First-principles data

DFT-r2SCAN run on CdZnS2 (Cm), Hg substituting for Cd (site 1 of 2), 1 in 8 finished: substitution energy E_sub = 1.20 eV
DFT-PBEsol run on LaAuGe (P-6m2) finished: average volume per atom = 23.2 Å³ per atom; vs observed: LaAuGe (P63mc): volume = 23.45 Å³/atom (diffraction)
PBEsol+D3 run on ordered CdS0.2Se0.8 (I-4m2, tetragonal), Cd-site Ag (site 2 of 3), 1 in 15 finished: theoretical largest energy gap near the Fermi level = 0.396 eV, theoretical energy of the lowest unoccupied state relative to the highest occupied state = 0.000 eV
DFT-HSE06 run on Ra2Sn (Fm-3m, cubic), (111)-oriented surface, 9.8 Å film finished: ⟨dNN⟩ = 3.758 Å, geometric slab thickness excluding atomic radii = 7.603 Å, separation of the closest pair of atoms = 3.755 Å
DFT-r2SCAN run on ordered Ga0.5Al0.5P0.25Sb0.75 (Cm, monoclinic), (010)-oriented surface, 8.4 Å film finished: electron affinity (EA) = 4.05 eV
HISS run on HfPd4In3 (I4/mmm, tetragonal), (100)-oriented surface, 11.6 Å film (remark: doubtful: it includes the strain energy of another functional's geometry) finished: surface energy σ = 1.23 J m⁻²
DFT-PBEsol run on Pd2PTe3 (P-3m1, trigonal) finished: enthalpy of formation = -0.24 eV per atom
r2SCAN+rVV10 run on Mn2GeBr6 (C2/m, monoclinic), two-dimensional crystal, 2 layers finished: ionisation energy = 6.43 eV